trigonal Se: theory against experiment

Longitudinal speed of sound. Calculations give 3.462 km/s with revPBE+D3(BJ), 2.816 km/s with AM05, 2.333 km/s with r2SCAN, 1.934 km/s with PET-OMat-S (machine-learned potential), 3.247 km/s with PBE+D3(BJ), 3.605 km/s with LDA and 3.191 km/s with PBEsol. Experiment gives 3350 m/s, or 3.35 km/s (293 K).

C44. Calculations give 55.83 GPa with PBEsol+D3(BJ), 30.75 GPa with rev-vdW-DF2, 10.4 GPa with MACE-MPA-0+D3(BJ) (machine-learned potential), 11.78 GPa with PBE, 22.2 GPa with r²SCAN+rVV10, 49.24 GPa with LDA, 28.78 GPa with AM05, 7.17 GPa with PET-MAD-S 1.6 (machine-learned potential), 48.24 GPa with revPBE+D3(BJ), 14.21 GPa with r2SCAN, 38.42 GPa with PBEsol, 10.84 GPa with PET-OMat-S (machine-learned potential), 30.15 GPa with PET-OMat-S+D3(BJ) (machine-learned potential) and 26.29 GPa with PBE+D3. Measurements give 14.9 GPa (hexagonal, single crystal, 300 K) and 18.3 GPa (single crystal).